* monoclinic NaP3O8 [C2/m, no. 12], uniaxial ε_[001] = -3%, ε_⊥ = 0: QSGW calculated min. direct gap 9.778 eV
* orthorhombic OF2 [Pnma, no. 62], pressure: 8 GPa: HSEsol calculated min. direct gap 4.874 eV
* tetragonal Pb2TiO4 [I4/mmm, no. 139], pressure: 9 GPa: r²SCAN calculated min. direct gap 1.764 eV
* rhombohedral K2LiMoO3F3 [R3, no. 146]: PBEsol calculated min. direct gap 4.029 eV
* NaLaTi2O6 [P4/mmm], at 10 GPa: B3LYP calculated min. direct gap 4.022 eV
* orthorhombic ordered Cd0.2Hg0.6Mg0.2Se [Imm2, no. 44]: B3LYP calculated min. direct gap 0.928 eV, median energy of optical excitations 4.822 eV
* triclinic ordered Zn0.5Cd0.5GeAs2 [P1, no. 1]: HSE06 calculated min. direct gap 0.693 eV
* monoclinic ordered Al0.75Ga0.25O [C2, no. 5]: HSE12 calculated min. direct gap 3.977 eV, median energy of optical excitations 8.755 eV
* hexagonal KScO2 [P6_3/mmc, no. 194], pressure: 10 GPa: HSE06 calculated min. direct gap 6.086 eV, VRH shear modulus G 82.20 GPa, Young's modulus (Voigt–Reuss–Hill average) 208.4 GPa, elastic modulus C11 288.7 GPa, elastic modulus C12 99.02 GPa, elastic modulus C13 75.91 GPa
* trigonal TiSb2O6F2 [P-3m1, no. 164]: rev-vdW-DF2 calculated min. direct gap 1.411 eV
* monoclinic La4SeS3O4 [Cm, no. 8], pressure: 6 GPa: LAK calculated min. direct gap 2.528 eV
* Na3Mn2BiO6 [C2], +2.25% biaxial strain in the (001) plane: EV93 calculated min. direct gap 1.297 eV
* Ba3ZrTi2O9 [Amm2], -1% biaxial strain in the (001) plane: AK13 calculated min. direct gap 2.659 eV
* monoclinic CdGeI4 [C2/m, no. 12]: DD-PBE0 calculated min. direct gap 2.984 eV
* KHg2F5 [Immm]: r²SCAN calculated min. direct gap 2.425 eV
* monoclinic Ga2SnGeO7 [Cm, no. 8], lattice parameters set to In2SnGeO7 values: LDA calculated min. direct gap 0.976 eV
* monoclinic Pb2Sn3O8 [C2/m, no. 12]: RS-DDH calculated min. direct gap 3.944 eV
* rhombohedral ordered AlAs0.5Sb0.5 [R3m, no. 160], lattice parameters set to Ga2AsSb values: LAK calculated min. direct gap 1.330 eV
* monoclinic ScBiO3 [Cc, no. 9]: vdW-DF calculated min. direct gap 2.935 eV
* Ga4Al2P3As3 [Pm], +3.6% uniaxial strain along [100]: r2SCAN+D3(BJ) calculated min. direct gap 1.501 eV
* monoclinic C2H4N2S2 [P2_1/c, no. 14]: GW (G0W0@HSE06) calculated min. direct gap 4.556 eV
* tetragonal AgAlSiS4 [I-4, no. 82]: TPSS calculated min. direct gap 3.381 eV
* trigonal Mg6SSeTe4 [P3m1, no. 156]: PBEsol+D3 calculated min. direct gap 1.846 eV
* monoclinic ordered CdAlSi0.5Ge0.5O4F [C2, no. 5], under uniaxial strain of -0.8% in the [010] direction: DSH calculated min. direct gap 6.277 eV
* trigonal Hg2Cd4S3Se3 [P3m1, no. 156], pressure: 1 GPa: HSE06 calculated min. direct gap 1.005 eV
* orthorhombic Mo2VReTe8 [Imm2, no. 44]: rev-vdW-DF2 calculated min. direct gap 0.709 eV
* rhombohedral COSe [R3m, no. 160], lattice parameters set to COS values: HSE06+D3 calculated min. direct gap 5.292 eV
* tetragonal Ag4SF2 [I4/mmm, no. 139]: revPBE0 calculated min. direct gap 4.282 eV
* tetragonal Ta4Os2NiPdSn4 [I-4, no. 82], (001) in-plane biaxial strain of +1.5%: HSE06 calculated min. direct gap 1.251 eV, elastic strain energy 7.578 meV/atom, average in-plane stress (σ_xx + σ_yy)/2 (tensile > 0) 4.152 GPa
* hexagonal ZnGa2SiO6 [P-6m2, no. 187], pressure: 2 GPa: HSE06 calculated min. direct gap 0.319 eV
* BaNb2O6 [Pmma], +1.2% biaxial strain in the (001) plane: mTASK calculated min. direct gap 3.463 eV [expt.: unstrained BaNb2O6 (C2221): band gap = 3.84 eV (powder, diffuse reflectance)]
* tetragonal HfV2WO10 [P4, no. 75], pressure: 10 GPa: HSE06 calculated min. direct gap 2.533 eV, median energy of optical excitations 7.812 eV